DFT results

Te4As3PI4 [P3m1] (uniaxial strain ∥ [1-100]: +2.4%) was studied in PET-OMat-S+D3(BJ) (machine-learned potential), where its cell volume per atom equals 31.5 Å^3/atom.
Within r²SCAN, Pt7Ni [Fm-3m] (+2% biaxial strain parallel to (001)) is found to have a D(E) averaged from about 0.2 eV below to about 0.2 eV above EF of 1.387 states/eV per atom, a spin polarization near EF of -31.61 %, a largest on-site spin moment of 1.140 μ_B, an E_strain of 9.299 meV per atom and an average of the two in-plane principal stresses (tension taken as positive) of 4.619 GPa.
Within LDA, LuWO4 [Cmmm] (remark: doubtful: a missing or small moment may come from starting with too little spin, or none) is found to have a D(E) averaged from about 0.2 eV below to about 0.2 eV above EF of 0.491 states/eV per atom.
Within LDA, RbGaBr6 [P1] is found to have a hole conductivity effective mass (directional harmonic mean) of 1.658 mₑ.
TaNb3C2Sb2 [P3m1] was studied in HSE12+SOC, where its computed band-gap energy equals 0.00 eV.
Within LDA, AlB2P3 [P3m1] (remark: without LO-TO splitting) is found to have a highest optical phonon frequency at Γ of 754 cm⁻¹.
InAl4P2As3 [R3m] was studied in PBEsol, where its lowest zone-centre optic mode frequency (negative when imaginary) equals 40.74 cm⁻¹, its mean phonon thermal conductivity κph at a temperature of 300 K equals 21.25 W m-1 K-1, its lattice thermal conductivity perpendicular to the c axis at room temperature equals 27.78 W m-1 K-1 and its average κL at room temperature (isotopically pure) equals 21.26 W m-1 K-1.
calcium perrhenate (CaRe2O8) [P-3m1] (cell parameters taken from CaMn2O8) was studied in r²SCAN+rVV10, where its computed band-gap energy equals 4.39 eV.
Within r²SCAN, ScTiN [P-6m2] is found to have a ρ(300 K) of 32.0 uOhm cm.
Within PBEsol, CsRbH2Cl4 [I422] (remark: doubtful) is found to have a hole conductivity effective mass (directional harmonic mean) of 1.366 mₑ.
Zr4WCr [P4/mmm] was studied in HSE06, where its lowest zone-centre optic mode frequency (negative when imaginary) equals 49.24 cm⁻¹.
Ni3Sn4 [C2/m] (+3.6% shear, axes [010] and [100]) was studied in HSE06 (remark: without LO-TO splitting), where its highest optical phonon frequency at Γ equals 244 cm⁻¹.
InAl4PSb4 [R3m] (on the lattice of GaAl4PSb4) was studied in r²SCAN, where its computed lowest direct bandgap equals 0.156 eV.
Zr2AuZn [P4/mmm] was studied in HSE12s, where its D(E) averaged from about 0.2 eV below to about 0.2 eV above EF equals 0.815 states/eV per atom and its avg. Fermi velocity vF equals 3.920 10⁵ m/s.
MoWF10 [P-1] was studied in rVV10, where its net spin moment equals 0.17 μB per atom.
Within PBEsol, YLu3C2F4 [Cm] (remark: doubtful: two programs disagree under PBEsol) is found to have a cell volume per atom of 16.3 Å^3/atom.
MgY3O [Pm-3m] was studied in HSE06 (remark: doubtful: it includes the strain energy of another functional's geometry), where its formation enthalpy equals -1.27 eV/atom.
LuZnPO [R-3m] (-2.4% uniaxial strain along [1-100]) was studied in r²SCAN0, where its computed band-gap energy equals 2.41 eV.
Within MS-PBEl, TaAu [P4/nmm] is found to have a cell volume per atom of 17.2 Å^3/atom.
MoAg2Cu [I4/mmm] was studied in optB86b-vdW, where its D(E) averaged from about 0.2 eV below to about 0.2 eV above EF equals 1.087 states/eV per atom and its avg. Fermi velocity vF equals 2.145 10⁵ m/s.
Within GW (G0W0@PBE), Sr2Ca4Te5Se [C2/m] is found to have a computed band-gap energy of 2.82 eV.
Within HSE06, CuAu-type NbIr is found to have a cell volume per atom of 15.6 Å^3/atom. Experiment gives NbIr (P4/mmm) a volume of 15.65 Å³/atom (diffraction).
Within PBEsol, Ba2Ag3P [Pmm2] is found to have a bulk elastic modulus of 48 GPa.
RhCo3Al4 [P4/mmm] was studied in HSE06, where its D(E) averaged from about 0.2 eV below to about 0.2 eV above EF equals 0.216 states/eV per atom, its VRH shear modulus G equals 140.5 GPa, its modulus of elasticity (Hill average) equals 343.7 GPa, its c11 equals 377.9 GPa, its c12 equals 120.3 GPa and its c13 equals 121.3 GPa.
MgVI4 [P2/m] was studied in r²SCAN+D3(BJ)-ATM, where its largest on-site spin moment equals 2.796 μ_B.
VPd2Zn [Fmmm] was studied in r²SCAN, where its D(E) averaged from about 0.4 eV below to about 0.4 eV above EF equals 0.664 states/eV per atom, its highest zone-center phonon frequency of the computed cell equals 242.9 cm⁻¹ and its largest on-site spin moment equals 2.149 μ_B.
Within PET-OMat-S+D3(BJ) (machine-learned potential), zirconium trisulfide (ZrS3) [P21/m] (uniaxial strain ∥ [100]: +2%) is found to have an E_strain of 2.614 meV per atom and a uniaxial stress σ (positive in tension) of 2.014 GPa.
Ca2P [R-3m] was studied in r²SCAN+rVV10, where its D(E) averaged from about 0.4 eV below to about 0.4 eV above EF equals 0.465 states/eV per atom.
Within r²SCAN, Ta6NiPt [Pm-3] is found to have a cell volume per atom of 16.7 Å^3/atom.
Within HSE12, Ni2AuSn2 [P3m1] (under 12 GPa pressure) is found to have a computed band-gap energy of 0.00 eV.
Ge2Si [I41/amd] was studied in TASK, where its computed lowest direct bandgap equals 1.011 eV.
InAl2P3 [I-4m2] (uniaxial strain ∥ [001]: +3%) was studied in HSE06, where its computed lowest direct bandgap equals 2.592 eV.